First-principles data

Crystal	Space group	System	Method	Remark	Result	lab value
MnS	R-3m	-	DFT-LDA	-	largest on-site spin moment 4.453 μB	MnS (α, Fm-3m): ordered moment 5 μB (for Mn, low temperature, neutron diffraction)
SnSiO4	C2221	Cl substituting for O (site 2 of 2), 12.5% Cl	DFT-LDA	doubtful: differences from other cells or methods may come from unequal k-meshes, smearings or other settings	largest on-site spin moment 0.129 μB	-
ZrMnO3	R3c	-	GGA-PBE	not the ground state	largest on-site spin moment 4.429 μB	-
NbV3Se8	C2/m	-	HSE	-	largest on-site spin moment 1.797 μB	-
Ca3MnO4	C2/m	under +0.5% of biaxial strain in the (010) plane ({110} on the underlying cubic axes)	PBE+U	-	largest on-site spin moment 4.586 μB	-
HfTiCrN3(010)	Imm2	6.5 Å thin film	HSE03	doubtful	largest on-site spin moment 3.479 μB	-
MnNi2Cl6	C2/m	sheet, 1 layer	vdW-DF-cx	-	largest on-site spin moment 4.583 μB	-
Fe2Ni	I4/mmm	neutral N interstitial, 27-atom cell	GGA-PBE	doubtful	largest on-site spin moment 2.610 μB	-
NiO	R-3m	-	HSE	-	largest on-site spin moment 1.666 μB	ordered moment 2 μB (rhombohedral, for Ni, neutron diffraction)
PdK2C2	P-3m1	neutral C vacancy, cell size N_atoms = 30	GGA-PBE	doubtful	largest on-site spin moment 0.583 μB	-
Fe2TeSO8F2	C2	-	r²SCAN	not the ground state	largest on-site spin moment 3.974 μB; enthalpy of mixing ΔH_mix from the C2/c end members FeTeO4F and FeSO4F 12.88 meV atom⁻¹	-
ScInAl2O6	R3	Ti substituting for Al (site 1 of 2), 1 in 8	GGA-PBE	-	largest on-site spin moment 0.682 μB	-
AlIn2ScO6	R3	Pb substitutional on Sc, site fraction 1/4	GGA-PBEsol	-	largest on-site spin moment 0.196 μB	-
NiIBr	R3m	isolated sheet, 4 layers thick	rev-vdW-DF2	-	largest on-site spin moment 1.264 μB	-
Zr2TiHfO8	Fmm2	H substitutional on O (4-fold site), site fraction 1/16	r²SCAN+D3(BJ)-ATM	doubtful: differences from other cells or methods may come from unequal k-meshes, smearings or other settings	largest on-site spin moment 0.625 μB	-
MnRb2S2	Ibam	-	PW91	not the ground state	largest on-site spin moment 4.355 μB	-
NbCrO4(100)	I-4m2	3.9 Å thin film	HSE	-	largest on-site spin moment 2.846 μB	-
SnCoO3	R32	-	GGA-PBEsol	-	largest on-site spin moment 2.567 μB	-
CrF3(10-10)	R-3c	5.7 Å thin film	GGA-PBEsol	-	largest on-site spin moment 2.210 μB	-
LiMnF3	P6322	-	DFT-LDA	not the ground state	largest on-site spin moment 4.453 μB	-
NiCsCl3	P63/mmc	-	GGA-PBEsol	-	largest on-site spin moment 1.439 μB	ordered moment 1.04 μB (for Ni, neutron scattering)
VTiHf2O8	P-1	-	HSE06+D3(BJ)-ATM	-	largest on-site spin moment 0.802 μB	-
NaH	I4/mmm	Ba substitutional on Na, 1-in-16 doping, with +1% equibiaxial strain parallel to (001)	GGA-PBE	-	largest on-site spin moment 0.069 μB	-
CrCsAsPTe7	P1	-	PW91	-	largest on-site spin moment 3.009 μB	-
MoNiSr2O6(100)	I4/m	5.6 Å thin film	GGA-PBE	not the ground state	largest on-site spin moment 1.389 μB	-
cubic WNiSr2O6	Fm-3m	-	GGA-PBE	-	largest on-site spin moment 1.651 μB	WNiSr2O6 (I4/m): ordered moment 1.9 μB (for Ni, give or take 0.2, at 1.5 K, by neutron diffraction, on a powder)
TiClF(11-20)	P63/mmc	8.1 Å thin film	GGA-PBEsol	-	largest on-site spin moment 0.688 μB	-
CoCl2	P-3m1	isolated sheet, 2 layers thick	revPBE	-	largest on-site spin moment 2.465 μB	-
RuAsP	Pmn21	Re substituting for Ru, 1 in 8	LAK	-	largest on-site spin moment 0.827 μB	-
MnWO4	P2/c	(001) surface, 5.0 Å film	GGA-PBE	-	largest on-site spin moment 4.464 μB	-
NiCeAs	P63/mmc	-	GGA-PBEsol	-	largest on-site spin moment 0.601 μB	-
MoSeTe	P-6m2	neutral Mo on the Se site, cell size N_atoms = 24	rev-vdW-DF2	-	largest on-site spin moment 1.395 μB	-